Computed values

When FeMn in #221 is calculated with r2SCAN-L, the density of states within about 0.2 eV of the Fermi level is 1.005 states/eV per atom, the mean Fermi velocity is 3.414 10⁵ m/s, the spin polarisation near the Fermi level is 76.10 % and the largest spin moment on one atom is 2.361 μB.

We ran r2SCAN on Ga2Al2PAs3 in #42 (ε_biax = +1.5% in the (001) plane, all other strains zero) and found that its static dielectric constant is 11.8.

When MgAg2GeS4 in #121 is calculated with LDA, the elastic constant C33 is 87.55 GPa, the elastic constant C44 is 22.67 GPa, the Poisson's ratio (Hill average) is 0.394, the longitudinal speed of sound in a polycrystal is 4.641 km/s, the transverse speed of sound in a polycrystal is 1.942 km/s and the elastic Debye temperature is 235.0 K.

When In2GaAs2Sb in #164 ([0001], [1-100] shear strain component = +1.12%) is calculated with r2SCAN+SOC, the density of states within about 0.2 eV of the Fermi level is 0.427 states/eV per atom, the energy relative to the unstrained cell is 0.310 meV/atom and the shear stress is 0.404 GPa.

When Ti2ZnSn in #119 is calculated with PBEsol (remark: doubtful), the resistivity from phonons at 300 K (in the basal plane) is 62.88 μΩ cm, the resistivity from phonons at 300 K (along c) is 41.62 μΩ cm, the electron-phonon coupling constant λ is 0.262 and the electrons' mean free path at 300 K is 5.570 nm.

We ran PBEsol on SrCu2Sn2 in #12 (+1% axial strain in the [001] direction) and found that its volume is 21.8 Å³ per atom.

When SiO2 (silica) in #5 (-1.5% axial strain in the [100] direction) is calculated with HSE06+BSE, the binding energy of the lowest direct exciton is 1.605 eV and the refractive index at 589 nm with excitons is 1.496. In experiments on unstrained SiO2 (amorphous), the refractive index is 1.46 (infrared). In experiments on unstrained SiO2 (α-quartz, P3121), the exciton binding energy is 0.6 eV (single crystal, approximate, absorption edge minus first exciton peak).

When 2H-tungsten diselenide is calculated with rev-vdW-DF2, the lowest optical phonon at the zone centre (negative if imaginary) is 14.64 cm⁻¹.

We ran HSEsol on RuPt in #51 (with the lattice vectors of RuRh) and found that its theoretical band gap is 0.00 eV.

When V4GePN2 in P-6m2 is calculated with r2SCAN, the theoretical band gap is 0.00 eV.

We ran r2SCAN-L on Pt6Si3Ge in #12 (remark: doubtful: it includes the strain energy of another functional's geometry) and found that its formation energy is -0.51 eV per atom.

When CuSiO3 in Pmma (+3% uniaxial strain along [010], other dimensions held) is calculated with r2SCAN+D3(BJ) (remark: not the ground state; without LO-TO splitting), the highest zone-center phonon is 1085 cm⁻¹.

When InGa3P2Sb2 in #38 (with the lattice vectors of InGa3P2As2) is calculated with sX-LDA, the theoretical smallest direct gap is 0.330 eV.

When NaAsTe2 in R-3m is calculated with HSE06, the theoretical band gap is 1.23 eV.

We ran r2SCAN on TlZnInI2Br4 in C2 and found that its volume is 35.5 Å³ per atom.

We ran EAM (force field) on TiCo2Pt in #123 (remark: doubtful: it relaxed to a cell whose proportions differ from the given one's by over 8%; without LO-TO splitting) and found that its highest zone-center phonon is 306 cm⁻¹.

When Mg2CuAlSe4 in #121 is calculated with PET-OMAD-S (machine-learned potential), the formation energy is -0.89 eV per atom.

We ran HSE06 on Hf3TiCN3 in #123 and found that its density of states within about 0.2 eV of the Fermi level is 0.258 states/eV per atom.

We ran r2SCAN+D3(BJ) on Zn4SeS3F4 in #1 (remark: doubtful: it includes the strain energy of another functional's geometry) and found that its energy of mixing from ZnSeF and ZnSF in the C2 structure is 1.737 meV/atom.

When Al3PAs2 in #119 is calculated with vdW-DF3-opt1, the volume is 22.1 Å³ per atom.

When GeSi2 in I41/amd (+2.4% biaxial strain in the (001) plane) is calculated with HSEsol, the theoretical band gap is 0.60 eV.

We ran SOGGA on LuSeF in #129 (remark: doubtful) and found that its mean electronic relative permittivity is 7.255 and its long-wavelength refractive index (mean over directions) is 2.693.

When WO2 (tungsten dioxide) in #225 is calculated with GAM (remark: without LO-TO splitting), the highest zone-center phonon is 511 cm⁻¹.

We ran rev-vdW-DF2 on Ti3Mo2Rh in #123 and found that its formation energy is -0.37 eV per atom.

When V2NbMo in #123 is calculated with PBEsol, the lowest optical phonon at the zone centre (negative if imaginary) is 122.3 cm⁻¹.

We ran PBEsol on Ta2ZrN3 in P63/mmc (remark: without LO-TO splitting) and found that its highest zone-center phonon is 565 cm⁻¹.

We ran MS-PBEl on MgTiRu2 in #123 and found that its formation energy is -0.33 eV per atom.

When chalcopyrite MgSiP2 in I-42d is calculated with PBEsol+D3(BJ), the theoretical smallest direct gap is 1.027 eV. Experimentally, it has a band gap of 2.34 eV (chalcopyrite, UV-vis-NIR transmittance).

When TiSn3C4 in P3m1 is calculated with PBEsol (remark: doubtful), the electron effective mass is 0.71 electron masses.

When Ge2Bi2S5 in P-3m1 is calculated with rVV10, the lowest optical phonon at the zone centre (negative if imaginary) is -88.57 cm⁻¹.

We ran PBEsol on Hf4TaNbC6 in #12 and found that its density of states within about 0.4 eV of the Fermi level is 0.247 states/eV per atom, its shear modulus (Hill average) is 208.9 GPa, its Young's modulus (Hill average) is 500.9 GPa, its Poisson's ratio (Hill average) is 0.199, its longitudinal speed of sound in a polycrystal is 6.675 km/s and its transverse speed of sound in a polycrystal is 4.094 km/s.

We ran r2SCAN on MgPt2Al in #123 (with the lattice vectors of MgAu2Al) and found that its density of states within about 0.2 eV of the Fermi level is 0.437 states/eV per atom and its mean Fermi velocity is 7.342 10⁵ m/s.